Calculated properties

We ran r2SCAN+rVV10 on cubic Au3VTe4 [P-43m] and found that its volume is 29.5 Å³ per atom.
We ran DFT-r2SCAN on cubic Cs2BeSiO4 [F-43m] and found that its volume is 14.4 Å³ per atom.
We ran optB86b-vdW on trigonal CdSb2O6 [P-31m] and found that its volume is 13.0 Å³ per atom.
We ran DFT-PBEsol on NdRhIn5 [P4/mmm] and found that its volume is 22.9 Å³ per atom.
When monoclinic trisodium vanadate [P2_1/c] is calculated with DFT-r2SCAN, the volume is 12.8 Å³ per atom.
In the lab, SnO (P4/nmm) shows a volume of 17.46 Å³/atom (diffraction). When tetragonal stannous oxide [I4_1/a] is calculated with DFT-r2SCAN, the volume is 20.4 Å³ per atom.
When rhombohedral Li2Ca3Rh7 [R-3m] is calculated with DFT-r2SCAN, the volume is 17.0 Å³ per atom.
When LiCl (Fm-3m) is measured, the volume is 17.00 Å³/atom (diffraction). We ran DFT-r2SCAN on rock-salt LiCl [Fm-3m] and found that its volume is 16.8 Å³ per atom.
When rhombohedral CeAc2O4S [R-3m] is calculated with r2SCAN+U, the volume is 18.7 Å³ per atom.
When CaTc3Co3P4 [P-6m2] is calculated with DFT-r2SCAN, the volume is 13.0 Å³ per atom.
When Ir4Cd2B3 [Amm2] is calculated with r2SCAN+rVV10, the volume is 13.2 Å³ per atom.
When Ca2Pb [Pnma] is calculated with rev-vdW-DF2, the volume is 31.5 Å³ per atom.
When orthorhombic K7CuSc8Cl16F16 [Fmm2] is calculated with DFT-r2SCAN, the volume is 22.0 Å³ per atom.
In the lab, UPb3 (Pm-3m) shows a volume of 27.36 Å³/atom (diffraction). When cubic UPb3 [Pm-3m] is calculated with DFT-r2SCAN, the volume is 28.7 Å³ per atom.
We ran DFT-r2SCAN on monoclinic BaSr(CO3)2 [P2_1/m] and found that its volume is 14.1 Å³ per atom.
We ran r2SCAN+D4 on CuXeI [P4/nmm] and found that its volume is 37.0 Å³ per atom.